First-principles data

Calculations on quartz-type BeF<sub>2</sub> (P3<sub>1</sub>21, #152) ([11-20]–[0001] shear strain: +0.75%) with GGA-PBE (remark: without LO-TO splitting) yield a highest zone-center phonon of 848 cm⁻¹.
Calculations on BaAl2ZrO6 (R32) with GGA-PBE (remark: doubtful: it includes the strain energy of another functional's geometry) yield a formation energy of -2.94 eV per atom.
With r²SCAN, we obtain for Ge<sub>2</sub>Na<sub>2</sub>NiO<sub>6</sub> (Fdd2, #43) a magnetic moment of 0.18 μB per atom.
With PBE+U, we obtain for Al<sub>3</sub>EuPd<sub>2</sub> (P6/mmm, #191) a magnetic moment of 1.21 μB per atom.
When unstrained ClCu (F-43m) is measured, the highest zone-centre phonon is 173 cm⁻¹ (single crystal, 80 K, Raman). With GFN1-xTB (tight binding), we obtain for wurtzite ClCu (P6<sub>3</sub>mc, #186) (uniaxial ε_[1-100] = +1.6%, ε<sub>⊥</sub> = 0) (remark: without LO-TO splitting) a highest zone-center phonon of 250 cm⁻¹.
With PBE+D3(BJ), we obtain for GeSSe (P3m1, #156) (ε<sub>biax</sub> = -2.4% in the (0001) plane, all other strains zero) a lowest optical phonon at the zone centre (negative if imaginary) of 130.1 cm⁻¹.
With MS2, we obtain for PdCuNiSn (F-43m) (at 5 GPa) a density of states within about 0.2 eV of the Fermi level of 0.479 states/eV per atom and a mean Fermi velocity of 7.302 10⁵ m/s.
With GGA-PBEsol, we obtain for C<sub>2</sub>SiTi (R3m, #160) (biaxial ε<sub>∥</sub> = +0.75%, (0001) plane) a volume of 11.7 Å³ per atom.
With r²SCAN, we obtain for ordered Sn<sub>0.625</sub>Si<sub>0.375</sub> (P3m1, #156) a volume of 29.2 Å³ per atom.
With HSE06@PBE, we obtain for AlB<sub>5</sub>N<sub>6</sub> (R3, #146) a calculated band gap of 6.60 eV.
With GFN1-xTB (tight binding), we obtain for As<sub>6</sub>Ga<sub>5</sub>In (P3m1, #156) a lowest optical phonon at the zone centre (negative if imaginary) of 22.00 cm⁻¹.
As measured, Fe0.6Ni0.4 (alloy, Fm-3m) has a saturation moment per atom of 1.78 μB (magnetisation). Calculations on Fe<sub>3</sub>Ni<sub>2</sub> (Fmmm, #69) with GGA-PBEsol yield a magnetic moment of 1.66 μB per atom.
With Stillinger-Weber (force field), we obtain for Cd<sub>5</sub>HgSe<sub>6</sub> (Cm, #8) (-1.2% [100] uniaxial strain) an energy relative to the unstrained cell of 0.947 meV/atom and a uniaxial stress, positive in tension of -0.909 GPa.
With GGA-PBE, we obtain for a 2D slab of Re<sub>3</sub>S<sub>4</sub>Se<sub>4</sub>W a density of states within about 0.2 eV of the Fermi level of 0.335 states/eV per atom.
Measurements on AlPO4 (phase not stated) at ambient pressure find an optical gap of 8.1 eV. Calculations on AlPO4 (P3121) (at 15 GPa) with r²SCAN yield a calculated band gap of 7.15 eV.
Measurements on NSc (Fm-3m) find a volume of 10.94 Å³/atom (diffraction). Calculations on NSc (P-6m2, #187) with MACE-MPA-0 (machine-learned potential) yield a volume of 12.1 Å³ per atom.
With PBE+SOC, we obtain for a 2D slab of MoO<sub>3</sub> (-0.75% equibiaxial in-plane strain) an electron affinity of 6.66 eV.
As measured, Fe0.5Ni0.5 (alloy, Fm-3m) has a saturation moment per atom of 1.69 μB (experimental value quoted from Swartzendruber et al.). Calculations on FeNi (C2/m, #12) with GGA-PBE yield a magnetic moment of 1.58 μB per atom.
When unstrained CuInSe2 (I-42d) is measured, the volume is 24.29 Å³/atom (diffraction). With PET-OMat-S (machine-learned potential), we obtain for chalcopyrite CuInSe2 (I-42d) (+2.4% uniaxial strain along [110]) a volume of 25.6 Å³ per atom.
When O3ScY (phase not stated) is measured, the band gap is 5.8 eV (film, co-sputtered on Ge). With LAK, we obtain for O<sub>3</sub>ScY (P6<sub>3</sub>/mmc, #194) (ε<sub>biax</sub> = +3% in the (0001) plane, all other strains zero) a calculated band gap of 3.62 eV.
Measurements on unstrained O2Ti (rutile, P42/mnm) find a = 4.593, c = 2.961 Å and a density of 4.25 g/cm³ (synthetic). With GGA-PBE, we obtain for rutile O<sub>2</sub>Ti (biaxial ε<sub>∥</sub> = +0.75%, (100) plane) a lattice constant c of 2.986 Å, a density of 4.127 g/cm³, a mean distance to the nearest neighbour of 1.965 Å, a shortest distance from O to its first shell of neighbours of 1.965 Å, a longest distance from O to its first shell of neighbours of 2.004 Å and a strain normal to the (100) plane of -0.917 %.
Calculations on K2HgF4 (I4/mmm) with SevenNet-0+D3(BJ) (machine-learned potential) yield a lowest optical phonon at the zone centre (negative if imaginary) of -63.00 cm⁻¹.
With r²SCAN, we obtain for NaO<sub>6</sub>SrV<sub>2</sub> (P4/mmm, #123) a largest spin moment on one atom of 0.560 μB.
With RPBE, we obtain for Ag5CuSn2 (Pm) a calculated band gap of 0.00 eV.